Computed values

[DFT (r2SCAN)] GdPt3 (P63/mmc): volume = 17.6 Å^3/atom; vs measured: GdPt3 (Pm-3m): volume 17.12 Å³/atom (diffraction)
[DFT (r2SCAN)] triclinic Sr2V2O7: volume = 14.5 Å^3/atom; vs measured: Sr2V2O7 (P41): volume 14.50 Å³/atom (diffraction)
[DFT (r2SCAN)] PrPt6B2 (R-3m): volume = 15.6 Å^3/atom
[DFT (r2SCAN)] CaBe2Ge2-type YIr2Si2: volume = 16.6 Å^3/atom; vs measured: volume 16.12 Å³/atom (293 K, diffraction)
[DFT (r2SCAN)] PdPt5Sn2 (I4mm): volume = 16.2 Å^3/atom
[r²SCAN+rVV10] SnRu6Mo12Se24 (P-1): volume = 21.1 Å^3/atom
[DFT (r2SCAN)] La4NiN (Cmc21): volume = 26.9 Å^3/atom
[DFT (r2SCAN)] NaAlGe3O8 (P1): volume = 10.2 Å^3/atom
[DFT (r2SCAN)] Hf5Ge3Si (P63/mcm): volume = 18.1 Å^3/atom
[vdW-DF-cx] SrNI (C2/m): volume = 27.9 Å^3/atom
[DFT (r2SCAN)] NiAs-type CoAs: volume = 13.4 Å^3/atom; vs measured: CoAs (Cmcm): volume 13.43 Å³/atom (diffraction)
[DFT (r2SCAN)] Gd3Y2Pt2In (I-42m): volume = 26.4 Å^3/atom
[DFT (r2SCAN)] Ba5Ta2Sb2O15 (P-3m1): volume = 14.4 Å^3/atom
[r²SCAN+rVV10] HfZrBr4Cl4 (P2/c): volume = 29.7 Å^3/atom
[DFT (r2SCAN)] Pd2CuAg5 (P4/mmm): volume = 15.9 Å^3/atom
[r²SCAN+rVV10] CdBrCl (P2/m): volume = 26.8 Å^3/atom